According to CHGNet 0.3.0 (machine-learned potential), CoNiSi4 (R-3m) (-1% biaxial strain in the (10-10) plane) has a volume of 13 Å³ per atom. At the WC level, Sr$_{2}$ZrTiO$_{6}$ (strontium zirconium titanium oxide) (I4/m, tetragonal) shows a calculated smallest direct gap of 2.597 eV. According to DFT-r2SCAN, Zr$_{2}$SnSiO$_{8}$ (Pmmm, orthorhombic) has a hole mass (harmonic mean over directions) of 2.320 m_e. At the DFT-PBEsol level, the Cd-Hg compound CdHg (P$\bar{6}$m2, hexagonal) shows a density of 11.72 g/cm³, a mean distance to the nearest neighbour of 2.994 Å, a lattice constant a of 3.346 Å, a lattice constant c of 4.574 Å and a mean distance from the Hg site to its 12 nearest neighbours of 3.170 Å. According to WC, ZrHfO4 (P-4m2) (on the lattice of ZrTiO4) has an electron effective mass of 0.89 electron masses. According to DFT-r2SCAN, Cr3Si-type V$_{3}$Pt has a density of states within about 0.2 eV of the Fermi level of 1.265 states/eV per atom. According to DFT-PBEsol, Ag$_{5}$PS$_{4}$Cl$_{2}$ (Amm2, orthorhombic) (ε_[001] = +2%, uniaxial) has a calculated smallest direct gap of 1.564 eV. At the DFT (LDA) level, Ge$_{2}$ZrTiO$_{6}$ (I4mm, tetragonal) shows a volume of 13 Å³ per atom. At the DFT-PBE level, rock-salt NbC (remark: without LO-TO splitting) shows a highest zone-center phonon of 517 cm⁻¹. When it is measured, the zone-centre TO phonon is 17 THz (zone-centre optical mode, TO and LO not distinguished). According to PET-MAD-S 1.6 (machine-learned potential), HgPtAs$_{2}$ (mercury platinum arsenide) (R3m, rhombohedral) has a formation energy of 0.1 eV per atom. At the DFT-PBE level, Ti$_{3}$VSi$_{2}$Ge$_{2}$ (Pmmm, orthorhombic) (P = 12 GPa) shows a volume of 14 Å³ per atom. According to TPSS, fcc Ag has a mean Fermi velocity of 14.28 10⁵ m/s, a Drude plasma energy (mean over directions) of 9.253 eV and a resistivity times mean free path, ρλ (mean over directions) of 8.338 10⁻¹⁶ Ω m². Experimentally, Ag (Fm-3m) has a plasma energy of 9.17 eV (Drude fit to measured dielectric function). At the PW91 level, T′-La2CuO4 (I4/mmm) (remark: doubtful) shows a density of states within about 0.2 eV of the Fermi level of 0.118 states/eV per atom. At the MACE-MPA-0 (machine-learned potential) level, Pb$_{2}$SSe (Pmmn, orthorhombic) (at the lattice parameters of Sn$_{2}$SSe) shows a lowest optical phonon at the zone centre (negative if imaginary) of 33.07 cm⁻¹. According to GFN1-xTB (tight binding), InGaAlP$_{3}$ (indium gallium aluminum phosphide) (Imm2, orthorhombic) has a volume of 23 Å³ per atom. At the DFT-PBEsol level, Ge$_{2}$Si (P3m1, trigonal) shows a hole mass (harmonic mean over directions) of 0.087 m_e. At the DFT (LDA) level, trigonal Te (+3% biaxial strain parallel to (0001)) shows an energy relative to the unstrained cell of 7.038 meV/atom and a mean in-plane stress, positive in tension of 1.134 GPa. At the DFT-PBEsol level, the Mn-Co-Ni compound MnCo$_{4}$Ni$_{3}$ (P$\bar{4}$m2, tetragonal) (uniaxial ε_[001] = +2%, ε$_{⊥}$ = 0) shows a magnetic moment of 1.4 μB per atom. At the DFT (LDA) level, Hg$_{2}$SeTe (P3m1, trigonal) (at the lattice parameters of Cd$_{2}$SeTe) (remark: doubtful) shows an elastic constant C44 of 10.54 GPa, a Poisson's ratio (Hill average) of 0.408, a longitudinal speed of sound in a polycrystal of 2.964 km/s, a transverse speed of sound in a polycrystal of 1.170 km/s and an elastic Debye temperature of 127.4 K. According to DFT-PBEsol, TlSbTe2 (R-3m) has a lowest optical phonon at the zone centre (negative if imaginary) of 54.06 cm⁻¹. At the PET-OMAD-S+D3(BJ) (machine-learned potential) level, WMo$_{3}$S$_{8}$ (tungsten molybdenum sulfide) (Pmm2, orthorhombic) shows a formation energy of -1.1 eV per atom. According to DFT-PBE, the Sc-Os-In-Al compound Sc$_{4}$Os$_{2}$InAl (Pmmm, orthorhombic) has a volume of 19 Å³ per atom. According to DFT-PBEsol, PtPdSe$_{3}$S (P2$_{1}$, monoclinic) (ε_[010] = -1.5%, uniaxial) has a calculated smallest direct gap of 0.765 eV. At the MACE-MPA-0 (machine-learned potential) level, BaPbSn$_{2}$O$_{6}$ (barium lead tin oxide) (I$\bar{4}$2m, tetragonal) shows a volume of 14 Å³ per atom. According to PBE+U, SrAl2TiO6 (R32) (at 5 GPa) has an electron effective mass of 1.23 electron masses. According to DFT-PBEsol, AlGe2TaO6 (Fm-3m) (at 7.5 GPa) has an electron effective mass of 0.27 electron masses. According to DFT-PBE, HfSiO$_{4}$ (Cmmm, orthorhombic) (ε_[001] = +0.75%, uniaxial) has a volume of 10 Å³ per atom. Experiment gives unstrained HfSiO4 (I41/amd) a volume of 10.73 Å³/atom (diffraction). At the PBE0@PBE level, Sn$_{3}$GeO$_{4}$ (Cm, monoclinic) shows a calculated band gap of 2.8 eV. At the revPBE+D3(BJ) level, MgZnTe$_{2}$ (magnesium zinc telluride) (P$\bar{4}$m2, tetragonal) shows a volume of 30 Å³ per atom. At the DFT-PBE level, Ga2AlN3 (Cm) (-3% biaxial strain in the (100) plane) shows a calculated smallest direct gap of 2.494 eV. In the lab, Ga2AlN3 (alloy, P63mc) shows a band gap of 4.09 eV (film, photoluminescence peak). According to DFT (LDA), Ru2B3 (P63/mmc) (-0.5% biaxial strain in the (0001) plane) has a density of states within about 0.2 eV of the Fermi level of 0.203 states/eV per atom, an energy relative to the unstrained cell of 0.986 meV/atom and a mean in-plane stress, positive in tension of -3.395 GPa. At the DFT-PBEsol level, Pt3PdSi4 (Pm) (+3.6% shear strain between [001] and [100]) shows a mean distance to the nearest neighbour of 2.420 Å, a shortest distance from Si to its first shell of neighbours of 2.385 Å and a longest distance from Si to its first shell of neighbours of 2.854 Å.